Calculated properties

Task: estimate the DFT-PBEsol result for CsRb2TcO4 (space group I-42m).
Answer: atomic volume 21.3 Å³ per atom

Task: estimate the DFT-r2SCAN result for Pt9LiAg2 (space group P-3m1).
Answer: atomic volume 15.2 Å³ per atom

Q: What does PET-OMat-S (machine-learned potential) give for Mg2Au3Ag3 (space group Immm)?
A: The atomic volume is 18.0 Å³ per atom.

Task: estimate the DFT (LDA) result for RbKOsO2F4 (space group Cm).
Answer: atomic volume 14.1 Å³ per atom

Q: What does EAM (force field) give for Co4Cu3PtNi6 (space group P1)?
A: The atomic volume is 11.3 Å³ per atom.

Task: estimate the DFT-r2SCAN result for Sc5SiSe4 (space group I4/m).
Answer: atomic volume 20.5 Å³ per atom

Q: What does r²SCAN+D3(BJ) give for SnPtTa4Te12 (space group P-1)?
A: The atomic volume is 28.0 Å³ per atom.

Experiment gives NbC (Fm-3m) a volume of 11.16 Å³/atom (diffraction).
Q: What does DFT-r2SCAN give for NbC (space group P-6m2)?
A: The atomic volume is 11.6 Å³ per atom.